Simulation summary

| Compound | Symmetry | Case | Method | Remark | Result | experimental value |
|---|---|---|---|---|---|---|
| (110)-oriented tetragonal GeO2 surface | - | 6.3 Å thick | r2SCAN meta-GGA | - | computed smallest valence-to-conduction band gap at the same k-point 2.274 eV | bulk GeO2 (rutile, P42/mnm): band gap 4.68 eV (10 K, optical absorption) |
| (001)-oriented In2WO6 surface | P42/mnm | 19.3 Å thick | HSE06 hybrid DFT | - | computed E_gap 2.68 eV | - |
| ordered NbPSe0.25S0.75 | C2 | - | SevenNet-0 (machine-learned potential) | - | Voigt–Reuss–Hill shear modulus 38.58 GPa; Young's modulus (Voigt–Reuss–Hill average) 103.5 GPa; ω_max(Γ) of the simulation cell 477.6 cm-1; energy of mixing ΔE_mix (reference states: NbPSe and NbPS, both in space group Immm) 5.032 meV per atom; Poisson's ratio νH in the Hill approximation 0.341; longitudinal wave velocity of the polycrystalline aggregate 5.449 km/s | - |
| In5PSb4 | R3m | - | r2SCAN meta-GGA | - | lattice parameter a 4.546 Å; cell parameter along the c axis 55.74 Å | - |
| ordered Zr0.75Ti0.25Li | I4mm | - | PW91 | - | longitudinal wave velocity of the polycrystalline aggregate 3.929 km/s; vt (polycrystal) 2.184 km/s; θD^el 263.2 K | - |
| InAg3O2 | R-3m | nickel on the indium site, substitution level 1/4 | HSE03 | - | net magnetic moment of the simulation cell (spin only) 1.003 μ_B; maximum local spin moment 1.032 μ_B | - |
| (100)-oriented PdNiSi2 surface | Pmn21 | 10.2 Å thick | DFT (PBE) | doubtful: it includes the strain energy of another functional's geometry | surface energy 1.53 J/m² | - |
| CaGeSi | R3m | - | MACE-MPA-0 (machine-learned potential) | - | V/N 22.7 Å^3/atom | - |
| (11-20)-oriented Ga2AlP2As surface | P3m1 | 5.9 Å thick | HSE06@PBE | - | electron affinity χ 4.82 eV | - |
| ScHfSi | P63/mmc | neutral vacancy on the scandium sublattice, cell size N_atoms = 36 | DFT (PBEsol) | - | average outward displacement of the defect's nearest neighbors -0.165 Å; maximum host-atom displacement 0.316 Å | - |
| LaYAl2O6 | P4/mmm | - | DFT (PBEsol) | - | mass per unit volume 6.054 g/cc; average nearest-neighbor distance 2.015 Å; average distance between La and its 12 nearest neighbours 2.653 Å; average distance between Y and its 12 nearest neighbours 2.619 Å | - |
| CdInAlS4 | - | sheet | DFT (PBE) | doubtful | ionization potential (IP) 5.28 eV | - |
| (100)-oriented BaNbMnAs2 surface | I-4m2 | 6.0 Å thick | PET-OMat-S (machine-learned potential) | - | surface energy 1.04 J/m² | - |
| sphalerite (ZnS) | - | selenium on the sulfur site, substitution level 1/16 | PET-OMAD-S (machine-learned potential) | - | substitution energy 0.37 eV | - |
| C15 YAl2 | - | lead on the aluminum site, substitution level 1/16 | MACE-MPA-0 (machine-learned potential) | - | substitution energy 1.08 eV | - |
| Ga2AlAs2Sb | Cm | - | DFT (PBE) | - | closest atom–atom distance 2.486 Å | - |